DFT results

At the PBE+D3(BJ) level, As_Se (3-fold site) in Sb4Se3Te3 (space group P-1) (on 1 of 9 sublattice sites) shows a cell length a of 4.133 Å, a lattice parameter b of 7.132 Å, a unit cell dimension c of 10.00 Å, a ⟨dNN⟩ (dopant site, 3-fold coordination) of 2.761 Å and a relative change in volume per atom of -0.883 %. At the PBE level, Mn substituting for Ni in NiAl (space group R-3m) (1 in 16) shows a cell length a of 2.730 Å, a unit cell dimension c of 11.80 Å, a ⟨dNN⟩ (dopant site, 12-fold coordination) of 2.637 Å and a relative change in volume per atom of 0.694 %. At the PBEsol level, TaNbAsP (space group Imm2) shows a cell length a of 3.362 Å, a lattice parameter b of 3.387 Å, a unit cell dimension c of 11.47 Å, a calculated density of 9.659 g/cm^3, an average nearest-neighbor distance of 2.541 Å and a closest atom–atom distance of 2.513 Å. According to PBEsol, a (100)-oriented slab of WGeSi (roughly 8 angstroms thick) has a cell length a of 3.257 Å, a lattice parameter b of 8.013 Å, an average nearest-neighbor distance of 2.579 Å and a distance between the outermost atomic planes of 6.689 Å. At the PBE level, Ga_Al (next to 4 As) in Al2PAs (space group R3m) (on 1 of 16 sublattice sites) shows a cell length a of 3.973 Å, a unit cell dimension c of 38.91 Å, a ⟨dNN⟩ (dopant site, 4-fold coordination) of 2.466 Å and a relative change in volume per atom of 0.055 %. At the PBEsol level, Cd substituting for Pd in Ti2PdZn (space group P4/mmm) (under -1% of biaxial strain in the (001) plane, 1 in 8) shows a cell length a of 3.157 Å, a unit cell dimension c of 6.098 Å, a ⟨dNN⟩ (dopant site, 14-fold coordination) of 2.890 Å and a relative change in volume per atom of 0.990 %. According to PBEsol, In_Hf (site 2 of 2) in Hf3ZrO8 (space group Pmm2) (on 1 of 6 sublattice sites) has a cell length a of 3.590 Å, a lattice parameter b of 7.195 Å, a unit cell dimension c of 5.132 Å, a ⟨dNN⟩ (dopant site, 4-fold coordination) of 2.102 Å and a relative change in volume per atom of 1.673 %. According to PBE+D3(BJ), InGaS2 (space group R3m) has a cell length a of 3.730 Å, a unit cell dimension c of 23.73 Å, a calculated density of 4.333 g/cm^3, an average nearest-neighbor distance of 2.444 Å and an average spacing between adjacent layers of 7.909 Å. According to PBEsol, CuAlTe2 (space group R-3m) has a cell length a of 3.955 Å and a unit cell dimension c of 19.25 Å. At the r²SCAN level, Zn_Pt in PtAgCuIn (space group Pmmm) (x_Zn = 12.5%) shows a cell length a of 3.947 Å, a lattice parameter b of 3.927 Å, a unit cell dimension c of 4.173 Å, a ⟨dNN⟩ (dopant site, 12-fold coordination) of 2.842 Å and a relative change in volume per atom of 0.253 %. At the PBEsol level, Ga_Cd (site 1 of 2) in Cd2ZnTe3 (space group P3m1) (on 1 of 8 sublattice sites) shows a cell length a of 4.478 Å, a unit cell dimension c of 10.97 Å, a ⟨dNN⟩ (dopant site, 4-fold coordination) of 2.729 Å and a relative change in volume per atom of -0.090 %. According to PBE+D3(BJ), tetragonal FeTe has a cell length a of 3.609 Å, a unit cell dimension c of 6.261 Å, a calculated density of 7.472 g/cm^3, an average nearest-neighbor distance of 2.560 Å and an average spacing between adjacent layers of 6.261 Å. When it is measured, a = 3.82, c = 6.29 Å (295 K, powder X-ray diffraction) and the density is 6.8 g/cm³. At the PBEsol level, SiO2 (space group P6322) shows a cell length a of 5.064 Å and a unit cell dimension c of 8.602 Å. Experiment gives SiO2 (P6322) a = 5.01 Å (β-tridymite (intermediate)). At the PBEsol level, CdCrTe2 (space group R3m) shows a cell length a of 4.448 Å, a unit cell dimension c of 21.82 Å, a calculated density of 5.591 g/cm^3, an average nearest-neighbor distance of 2.694 Å and a closest atom–atom distance of 2.662 Å. At the PBE level, In_Cd (4-fold site) in inverse spinel Cd2SnO4 (space group Imma) (on 1 of 8 sublattice sites) shows a cell length a of 6.543 Å, a lattice parameter b of 6.593 Å, a unit cell dimension c of 9.551 Å, a ⟨dNN⟩ (dopant site, 4-fold coordination) of 2.166 Å and a relative change in volume per atom of 0.339 %. At the r²SCAN level, CoNi2Si6 (space group Immm) shows a cell length a of 3.768 Å, a lattice parameter b of 5.345 Å and a unit cell dimension c of 11.34 Å. At the PBE level, Fe2CoCu (space group Pmmm) shows a cell length a of 2.567 Å, a lattice parameter b of 3.567 Å, a unit cell dimension c of 5.106 Å, a calculated density of 8.316 g/cm^3, an average nearest-neighbor distance of 2.501 Å and a closest atom–atom distance of 2.466 Å. At the PBEsol level, Co_Mn in Cu2Sb-type MnAlGe (space group P4/nmm) (x_Co = 25%) shows a cell length a of 3.869 Å, a unit cell dimension c of 5.708 Å, a ⟨dNN⟩ (dopant site, 12-fold coordination) of 2.574 Å and a relative change in volume per atom of -0.943 %. According to PBE, WMoC (space group Pna21) has a cell length a of 5.219 Å, a lattice parameter b of 6.078 Å, a unit cell dimension c of 4.743 Å, a calculated density of 12.88 g/cm^3, an average nearest-neighbor distance of 2.103 Å and a closest atom–atom distance of 2.103 Å. According to PBEsol, YVRu2 (space group P4/mmm) has a cell length a of 3.082 Å, a unit cell dimension c of 6.695 Å, a calculated density of 8.929 g/cm^3, an average nearest-neighbor distance of 2.671 Å and a closest atom–atom distance of 2.585 Å. At the PBEsol level, monoclinic AlGaO3 (space group C2/m) shows a cell length a of 12.11 Å, a lattice parameter b of 3.000 Å, a unit cell dimension c of 5.718 Å, a calculated density of 4.759 g/cm^3, an average nearest-neighbor distance of 1.808 Å and a conventional unit cell angle β of 103.5 °. According to PBE, S_Cl (next to 2 Ti) in a sheet of ZnTiO2Cl2 (on 1 of 8 sublattice sites) has a cell length a of 3.376 Å, a lattice parameter b of 3.740 Å, a distance between the outermost atomic planes of 5.457 Å, a ⟨dNN⟩ (dopant site, 2-fold coordination) of 2.484 Å and a change in the in-plane area per atom of 0.315 %. At the PBE level, Fe_Zn in MgCdZn2O4 (space group Amm2) (x_Fe = 12.5%) shows a cell length a of 3.358 Å, a lattice parameter b of 7.990 Å, a unit cell dimension c of 8.384 Å, a ⟨dNN⟩ (dopant site, 4-fold coordination) of 1.964 Å and a relative change in volume per atom of 0.205 %. At the PBEsol level, Ti substituting for Bi (site 1 of 3) in a sheet of Bi3SbSe3Te3 (1 in 6) shows a cell length a of 4.187 Å, a lattice parameter b of 7.233 Å, a distance between the outermost atomic planes of 7.341 Å, a ⟨dNN⟩ (dopant site, 6-fold coordination) of 2.728 Å and a change in the in-plane area per atom of -0.610 %.